Simulation summary

In the lab, Tl2SnCl6 (Fm-3m) shows a volume of 27.53 Å³/atom (diffraction). At the r2SCAN level, Tl2SnCl6 in Fm-3m shows an average volume per atom of 28 Å³ per atom.

At the r2SCAN+rVV10 level, Nb2 O7 Sb2 in C2/c, No. 15 (treated as non-magnetic) shows a ρ_calc of 5.73 g/cm³ and a cohesion energy of 5.81 eV per atom.